Calculated properties

cobalt blue (CoAl$_2$O$_4$)
functional: DFT (LDA)
largest spin moment on one atom: 2.437 μB
experiment: ordered moment = 1.9 μB (spinel, for Co, collinear, along [001])

GeSi$_2$N$_4$ [#122], neutral Ge-on-Si antisite defect, 28-site supercell
functional: hybrid DFT (HSE06)
calculated widest gap near the Fermi level: 4.490 eV
calculated gap between filled and empty levels: 4.490 eV

FeCo7 [P-6m2]
functional: MEAM (force field)
bulk modulus: 205 GPa

stishovite (SiO$_2$)
functional: DFT-PBEsol
calculated widest gap near the Fermi level: 5.027 eV
calculated gap between filled and empty levels: 5.027 eV
experiment: optical gap = 8.75 eV (single crystal, 290 K, optical absorption threshold)

CoWP [#62]
functional: PET-OMAD-S (machine-learned potential)
volume: 12 Å³/atom

AlGa$_3$Sb$_3$As [#38]
functional: DFT (r2SCAN)
lattice constant a: 4.268 Å
lattice constant b: 8.537 Å
lattice constant c: 12.08 Å
density: 5.103 g/cm³
mean distance to the nearest neighbour: 2.573 Å
mean distance from Al to its 4 nearest neighbours: 2.622 Å

Zn3S2Se [Cm]
functional: DFT-PBE
volume: 22 Å³/atom

BN [#187], 2D form, 1-layer slab
functional: DFT (LDA)
electron affinity: 1.5 eV
experiment: BN (cubic, F-43m): electron affinity = -0.3 eV

YScInN$_3$ [#107]
functional: PET-MAD-S 1.6+D3(BJ) (machine-learned potential)
shear modulus (Hill average): 116.6 GPa
Young's modulus (Hill average): 287.3 GPa
elastic constant C11: 349.1 GPa
elastic constant C12: 75.90 GPa
elastic constant C13: 116.9 GPa
elastic constant C33: 290.4 GPa

MoRuN$_2$ [#194]
functional: AM05
density of states within about 0.4 eV of the Fermi level: 0.746 states/eV per atom

TiAlO3 [R3c, No. 161]
functional: MACE-MPA-0 (machine-learned potential)
volume: 10 Å³/atom

Cu$_2$O [#224], F atom occupying an O lattice site, 1 in every 8 substituted
functional: DFT-PBE
substitution energy: 1.1 eV